Calculated properties

Crystal, Symmetry, Case, expt., Functional, Remark, Electron affinity [eV]
(100) BiCaIO2 surface, I4mm, 4.0 Å thick layer, -, r2SCAN+D3(BJ), -, 2.92
(010) Bi3PS3 surface, P21/m, 8.1 Å thick layer, -, HSE, -, 4.15
(010) O4ScV surface, P2/c, 5.2 Å thick layer, -, HISS, -, 4.42
(100) Ba2HfSe4 surface, I4/mmm, 5.1 Å thick layer, -, GGA-PBEsol, -, 3.15
CdAlSbS, R3m, "(11-20) surface, 10.6 Å film", -, HSE, -, 3.71
CeTeCl, P4/nmm, "(100) surface, 4.4 Å film", -, r²SCAN, -, 4.35
ZrSe2, P63mc, "sheet, 3 layers", "ZrSe2 (P-3m1): electron affinity = 5.02 eV ((001) face, photoemission threshold minus known band gap)", DFT-LDA, doubtful: the smearing may have much effect on the result, 5.59
Se6Sn2Te, C2/m, "2D sheet, number of layers: 2", -, rVV10, -, 5.44
(0001) Ca3InN3 surface, P63/m, 12.5 Å thick layer, -, DFT-LDA, -, 3.67
HRhS2, -, 2D sheet, -, vdW-DF3-opt2, -, 5.04
(010) Cs4IrO4 surface, C2/m, 13.3 Å thick layer, -, r²SCAN, -, 2.23
HgSe2Te, -, "Sb incorporated on the Se sublattice (Sb_Se) in a sheet, substitution level 1/24", -, HSE12, doubtful, 5.49
(010) ordered CaS0.8Se0.2 surface, C2/m, 6.0 Å thick layer, -, r²SCAN, -, 2.38
(010) AlAs2In2Sb surface, Cm, 10.8 Å thick layer, -, GGA-PBEsol, -, 4.13
(100) OSbYZn surface, P4/nmm, 4.0 Å thick layer, -, r²SCAN, -, 2.95
RbInPo, Cmcm, "(001) surface, 8.3 Å film", -, r²SCAN, -, 2.69
(001) SSn surface, P4/nmm, 11.5 Å thick layer, "SSn (Pnma): electron affinity = 3.65 eV (single crystal, 300 K, XPS and IPES)", r²SCAN, -, 3.42
In3Al2PSb4, R3m, "(11-20) surface, 6.6 Å film", -, GGA-PBEsol, -, 4.67
Mo2O11TaV, R3m, "2D sheet, 1L", -, TASK, doubtful, 7.24
(11-20) AlBInP3 surface, P3m1, 7.4 Å thick layer, -, GGA-PBEsol, -, 4.48
(110) Al2CO surface, I-42d, 4.7 Å thick layer, -, LAK, -, 4.07
(010) BaO2Zn surface, Pna21, 11.0 Å thick layer, -, r²SCAN, -, 1.22
IScTe, P3m1, "2D sheet, number of layers: 2", -, rVV10, doubtful, 3.88
Na2O3Ti, -, "(001) slab, thickness t ≈ 8 Å", -, optB86b-vdW, -, 1.92
(010) double perovskite La2MgO6Pt surface, -, 11.3 Å thick layer, -, EV93, -, 3.84
Hf2Se5SnTe, Cm, "2D sheet, number of layers: 2", -, r2SCAN+D3(BJ), doubtful: the smearing may have much effect on the result, 5.57
(010) Ca2O4Si surface, C2/c, 11.0 Å thick layer, -, r2SCAN+D3(BJ), -, 2.44
(100) CuKO2 surface, Cmcm, 4.5 Å thick layer, -, HSE, -, 1.46
(001) AlHg2KS4 surface, I222, 12.7 Å thick layer, -, DFT-LDA, -, 4.42
(010) ordered GaP0.6As0.4 surface, Imm2, 9.8 Å thick layer, -, rSCAN, -, 4.23
(10-10) Pb2S2SnTe surface, P-3m1, 11.1 Å thick layer, -, SCAN+rVV10, doubtful: the cell's symmetry or starting geometry may have kept it from a lower structure, 4.04
Br2S2Zr, -, 2D sheet, -, WC, -, 4.65